Compound	Space group	Case	Functional	Remark	ΔEf [eV/atom]	experiment
tetragonal ordered Sn0.5Si0.5O2	I4_1/a	-	r²SCAN	-	-2.30	-
Ca2LaScCu2Se6	Pm	1 + 1 superlattice	SG4	doubtful: it includes the strain energy of another functional's geometry	-1.43	-
CaWO4	I41/a	-	SCAN	doubtful: it includes the strain energy of another functional's geometry	-2.87	formation enthalpy -1623 kJ/mol (298 K)
orthorhombic GaAlCo2Sc	Cmmm	1/1 SL	revTPSS	doubtful: it includes the strain energy of another functional's geometry	-0.28	-
monoclinic Ti2LiNaS4	P2/m	1/1 SL	LDA	doubtful: it includes the strain energy of another functional's geometry	-1.54	-
tetragonal AgPdBaSb2	P4/nmm	-	PBEsol	-	-0.72	-
TaTiSi2	P21/m	4 + 4 superlattice	MACE-MPA-0 (machine-learned potential)	-	-0.62	-
NbCd3	Pm-3m	-	RPA@r²SCAN	-	0.06	-
orthorhombic Sc2SeSF2	Pmm2	3/3 SL	PET-MAD-S 1.6 (machine-learned potential)	-	-2.95	-
cubic triiron aluminide	Fm-3m	-	PBEsol	-	-0.19	formation enthalpy -78 kJ/mol (assessed experimental data)
monoclinic RuTa5	C2/m	-	PBEsol	-	-0.19	-
tetragonal AuAgTa6	P4/mmm	2/2 SL	PBEsol	-	0.07	-
monoclinic Au3Cu3Pt2	P2/m	1/1 SL	PBEsol	-	-0.08	-
tetragonal Al3Rh2Ir	P4/mmm	-	PET-OMat-S (machine-learned potential)	-	-1.04	-
tetragonal CaSrNa2Sb2	P-4m2	1/1 SL	r²SCAN+D3(BJ)	-	-0.96	-
tetragonal ZnRu2V	P4/mmm	-	RPA@r²SCAN	-	-0.25	-
antiperovskite InSc3C	Pm-3m	-	r²SCAN	-	-0.85	-
HfLi2AgAuHg	Pc	2 + 2 superlattice	PET-MAD-S 1.6 (machine-learned potential)	-	-0.19	-
hexagonal BiAgSr	P6_3mc	-	optB88-vdW	doubtful: it includes the strain energy of another functional's geometry	-0.66	-
orthorhombic FeVNb	Pmmn	2/2 SL	LDA	-	-0.11	-
orthorhombic CuLiBa2As2	Amm2	2/2 SL	PBEsol	-	-0.73	-
hexagonal AuSrSi	P-6m2	-	r²SCAN+D3(BJ)	doubtful: it includes the strain energy of another functional's geometry	-0.70	-
rhombohedral GaCu3Ca2	R-3m	-	r²SCAN+SOC	doubtful: it includes the strain energy of another functional's geometry	-0.20	-
monoclinic RhMnAu2S4	P2	1/1 SL	MACE-MPA-0 (machine-learned potential)	-	-0.34	-
Mo3MnIn2C2	P3m1	-	PET-OMat-S (machine-learned potential)	-	-0.03	-
orthorhombic CoTiSi	Pnma	-	rSCAN	doubtful: it includes the strain energy of another functional's geometry	-0.78	-
TaTiMn4B2	Amm2	1 + 1 superlattice	LDA	doubtful: it includes the strain energy of another functional's geometry	-0.52	-
Ca2Pt2Al	Immm	-	r²SCAN-L	doubtful: it includes the strain energy of another functional's geometry	-1.03	-
orthorhombic Al3Zr2	Fdd2	-	HSE06	doubtful: it includes the strain energy of another functional's geometry	-0.61	formation enthalpy -298 kJ/mol (orthorhombic Al3Zr2 type (oF40), 298 K, solution calorimetry in liquid Al)
orthorhombic AgSbSe	Pnma	-	HSE06	doubtful: it includes the strain energy of another functional's geometry	-0.17	-
orthorhombic HgGeBiSb	I2_12_12_1	1/1 SL	SevenNet-l3i5 (machine-learned potential)	-	0.13	-
BaPbTi2S6	P4/mmm	1 + 1 superlattice	PBEsol	-	-1.28	-